Simulation summary

## Nd2O3 [P-3m1], +0.5% biaxial strain in the (0001) plane
PET-OMat-S (machine-learned potential) results
energy relative to the unstrained cell: 0.515 meV/atom
mean in-plane stress, positive in tension: 1.084 GPa

## paraelectric hexagonal yttrium manganite, FM
DFT-PBEsol results
volume: 12 Å³ per atom
lab value: YMnO3 (P63cm): volume 12.41 Å³/atom (293 K, diffraction)

## Ca3PbF8 [Cmmm]
DFT-PBEsol results
energy of formation: -3.7 eV per atom

## monoclinic In2GaAlN4 [Pc, monoclinic], under biaxial strain of +0.8% in the (001) plane
PET-OMat-S+D3(BJ) (machine-learned potential) results
energy relative to the unstrained cell: 1.849 meV/atom
mean in-plane stress, positive in tension: 2.731 GPa

## orthorhombic HfSnSe4 [Cmmm, orthorhombic]
DFT-PBEsol results
density: 6.461 g/cm³
mean distance to the nearest neighbour: 2.635 Å
lattice constant a: 8.879 Å
lattice constant b: 9.051 Å
lattice constant c: 3.922 Å
mean distance from the Sn site to its 6 nearest neighbours: 2.693 Å

## trigonal Ag3In [P-3m1, trigonal]
DFT-PBEsol results
volume: 18 Å³ per atom
lab value: Ag3In (Pm-3m): volume 17.79 Å³/atom (diffraction)

## WMoSe4, isolated sheet, fixed WMoS4 cell
SCAN results
calculated smallest direct gap: 1.553 eV

## cubic perovskite lead metastannate [Pm-3m, cubic], under 9 GPa
DFT-PBEsol results
lattice constant a: 4.009 Å
density: 9.636 g/cm³
mean distance to the nearest neighbour: 2.171 Å
shortest distance from Sn to its first shell of neighbours: 2.005 Å
longest distance from Sn to its first shell of neighbours: 2.005 Å
change in volume: -4.793 %
lab value: PbSnO3 (phase not stated) at ambient pressure: density 8.1 g/cm³

## cubic WMn2Sn [Fm-3m, cubic]
DFT (LDA) results
energy of formation: 0.1 eV per atom

## Ni12CdAl3 [P4/mmm]
PET-OMat-S (machine-learned potential) results
remark: without LO-TO splitting
top optical phonon: 329 cm⁻¹

## rhombohedral WNb2Mo3Co7 [R3m, rhombohedral]
DFT-PBEsol results
volume: 13 Å³ per atom

## monoclinic LiBSe2 [Cm, monoclinic]
LAK results
calculated band gap: 0.0 eV

## trigonal WVS2Se2 [P3m1, trigonal], under biaxial strain of -1.2% in the (0001) plane
DFT (LDA) results
density of states within about 0.2 eV of the Fermi level: 0.564 states/eV per atom
largest spin moment on one atom: 0.004 μB

## cubic Sr2HfSnO6 [Fm-3m, cubic]
DFT-PBEsol results
calculated smallest direct gap: 4.013 eV

## monoclinic In4AuAlAs5P [Cm, monoclinic]
DFT-PBE results
density: 5.534 g/cm³
mean distance to the nearest neighbour: 2.558 Å
lattice constant a: 18.36 Å
lattice constant b: 4.265 Å
lattice constant c: 8.594 Å
β of the conventional cell: 103.8 °

## hexagonal-diamond germanium
MACE-MPA-0 (machine-learned potential) results
volume: 24 Å³ per atom
lab value: Ge (Fd-3m): volume 22.64 Å³/atom (298 K, diffraction)